DFT results

zinc blende ZnS (space group F-43m, No. 216), -1% [001] uniaxial strain | r²SCAN (remark: without LO-TO splitting) | ω_max(Γ): 275 cm-1; vs experiment: unstrained ZnS (F-43m): highest zone-centre phonon = 278 cm⁻¹ (at 16 K, by Raman scattering)
Cs2TlCl3 (space group Immm), +1.5% biaxial strain in the (001) plane | SCAN+rVV10 | theoretical lowest direct band-gap energy E_dir: 4.396 eV
CeCuOS (space group P4/nmm) | PBEsol | cell volume per atom: 15.3 Å^3/atom; vs experiment: volume = 16.06 Å³/atom (diffraction)
In2YKI5Cl (space group P1, No. 1) | PET-OMAD-S (machine-learned potential) | isotropic aggregate VS: 0.843 km s⁻¹ | elastic Debye temperature θD: 81.44 K
In3Mo2Sb (space group Fmm2, No. 42) | AM05 (remark: doubtful: it includes the strain energy of another functional's geometry) | formation energy per atom: 0.14 eV/atom
ordered In2GeTe0.5S0.5 (space group I-4, No. 82) | HISS+SOC | cell volume per atom: 29.6 Å^3/atom
TiSiC2 (space group P-4m2) | r²SCAN | theoretical energy band gap: 0.82 eV
ordered GaP0.5As0.25Sb0.25 (space group P-4m2, No. 115), at the lattice parameters of In4P2AsSb | r²SCAN | average nearest-neighbor distance: 2.623 angstrom | ⟨dNN⟩ (Ga site, 4-fold coordination): 2.651 angstrom
Au3Na2KSbP (space group R3m, No. 160), (0001) plane strained biaxially by -0.8% | r2SCAN+rVV10 | strain energy: 0.620 meV per atom | mean biaxial stress (tension positive): -0.523 GPa
ordered Ba0.5Ca0.5 (space group P63/mmc, No. 194) | HSE06 | theoretical energy band gap: 0.00 eV
Y2AsN (space group P4/mmm) | PBEsol | ω_max(Γ) of the simulation cell: 294.5 cm-1
zinc blende magnesium selenide (space group F-43m, No. 216) | LDA | cell volume per atom: 25.3 Å^3/atom
PbNa2GeS4 (space group I-42m, No. 121) | PBEsol | formation energy per atom: -0.74 eV/atom
L12 Pd3V, (111) plane strained biaxially by +1.6% | MEAM (force field) (remark: not the ground state; without LO-TO splitting) | ω_max(Γ): 261 cm-1
Pd2CuZn5 (space group I4/mmm) | HSE06 | density of states within about 0.2 eV of the Fermi energy: 0.253 states/eV per atom
SnAg2MgS4 (space group P-42m, No. 111) | PBEsol | effective mass of electrons: 0.12 mₑ
gallium phosphide (GaP) (space group Pa-3, No. 205) | PBEsol | formation energy per atom: -0.27 eV/atom; vs experiment: GaP (cubic, F-43m): formation enthalpy = -102.5 kJ/mol, or -0.5312 eV/atom (298 K)
SnMg3S4 (space group P4/mmm, No. 123), +3.6% shear, axes [100] and [001] | HSE06 | density of states within about 0.2 eV of the Fermi energy: 0.013 states/eV per atom | strain energy: 2.983 meV per atom | shear stress: 1.350 GPa
AlScCu2Cl8 (space group C2, No. 5) | r²SCAN | ω_max(Γ) of the simulation cell: 482.4 cm-1 | energy relative to the composition-weighted average of CuScCl4 and CuAlCl4 in their I-4 forms: 0.858 meV per atom
ordered Cd0.8Mg0.2S0.8Se0.2 (space group R3m, No. 160) | HSE06 | theoretical energy band gap: 1.85 eV
calcium oxide (CaO) (space group P63/mmc, No. 194) | HSE06 | theoretical energy band gap: 4.83 eV; vs experiment: CaO (Fm-3m): band gap = 7.0 eV
RhTa (space group P4/mmm, No. 123) | HSE06 | density of states within about 0.4 eV of the Fermi energy: 0.640 states/eV per atom | ω_max(Γ) of the simulation cell: 226.6 cm-1
VMoTe4 (space group P-6m2, No. 187) | B3LYP | magnetic moment per atom: 0.17 μ_B/atom
ordered Sn0.1Ge0.3Si0.6 (space group Imm2, No. 44) | PET-OMAD-S (machine-learned potential) | cell volume per atom: 22.0 Å^3/atom